Calculated properties

* Li2RuO3 [C2/m]: MACE-MPA-0 (machine-learned potential) (remark: doubtful: it relaxed to a cell whose proportions differ from the given one's by over 8%) cell volume per atom 9.4 A^3/atom
* Al₄Ga₃In₃P₆Sb₄ [Cm, No. 8]: r2SCAN meta-GGA cell volume per atom 25.3 A^3/atom
* C14 TiCr2 [P63/mmc], at 3 GPa: GGA-PBEsol cell volume per atom 12.8 A^3/atom [experimental value: TiCr2 (P63/mmc) at ambient pressure: volume 14.05 Å³/atom (diffraction)]
* BiSn₂Sr₂ [Cmmm, No. 65]: BLYP cell volume per atom 36.6 A^3/atom
* Cr₃Ti₂Sc [P4/mmm, No. 123]: GGA-PBEsol (remark: not the ground state) cell volume per atom 14.7 A^3/atom
* C₇H₄BrNO [P2₁, No. 4], at 2 GPa: r²SCAN+D3(BJ) cell volume per atom 10.2 A^3/atom [experimental value: C7H4BrNO (P21) at ambient pressure: volume 11.71 Å³/atom (100 K, diffraction)]
* InNa₃Cl₆ [R3, No. 146]: DFT-LDA cell volume per atom 23.3 A^3/atom
* SnGe5 [Cm], at 1.5 GPa: r2SCAN meta-GGA cell volume per atom 24.2 A^3/atom
* BiSrCs [P4/nmm, No. 129], at 1 GPa: r2SCAN meta-GGA cell volume per atom 47.7 A^3/atom
* Cu₄Lu₃YC₄ [Cmmm, No. 65]: GGA-PBEsol cell volume per atom 14.7 A^3/atom
* AlPtFe₂C [P4/mmm, No. 123]: GGA-PBEsol cell volume per atom 11.6 A^3/atom
* ramsdellite titanium dioxide, +1.5% uniaxial strain along [010]: PET-OMAD-S (machine-learned potential) cell volume per atom 11.4 A^3/atom [experimental value: unstrained TiO2 (Pnma): volume 11.43 Å³/atom (diffraction)]